Simulation summary

Q: What does vdW-DF-cx give for lanthanum hexaboride (Pm-3m)?
A: The a is 4.147 angstrom.
In experiments on LaB6 (Pm-3m), a = 4.156 Å (cubic hexaboride).

Q: What does QSGW with the vertex give for CsO12Se2Ta3 (P-3m1) (structure from r2SCAN relaxation)?
A: The calculated Eg^dir is 5.53 eV.

Q: What does vdW-DF2 give for cubic RbBH4 (F-43m)?
A: The calculated Eg^dir is 6.03 eV.

Q: What does r²SCAN with independent particles and r²SCAN's gap, at 589 nm give for aragonite calcium carbonate (structure from r2SCAN relaxation)?
A: The index of refraction is 1.74 and the optical birefringence is 0.212.
As measured, it has a refractive index of 1.632 (aragonite, at 589 nm, mean over directions) and a size of the birefringence of 0.156 (aragonite, at 589 nm).

Q: What does HSE06+D3 give for O12Rb2Se4Zn3 (P21/c)?
A: The calculated electronic band gap is 5.7 eV.

Task: estimate the hybrid DFT (HSE06) result for chalcopyrite CdSnAs2 (I-42d) (on the r2SCAN+rVV10 structure).
Answer: calculated Eg^dir 0.27 eV
Experiment gives CdSnAs2 (I-42d) a band gap of 0.26 eV (chalcopyrite, 298 K).

Task: estimate the revPBE+D3 result for α-indium monochloride (P213).
Answer: average volume per atom 29 A^3/atom
Experiment gives InCl (P213) a volume of 29.56 Å³/atom (diffraction).

Q: What does hybrid DFT (HSE06) give for RuO2 (P42/mnm) (remark: in its own antiferromagnetic order)?
A: The magnetic moment per atom is 0.0 μB per atom.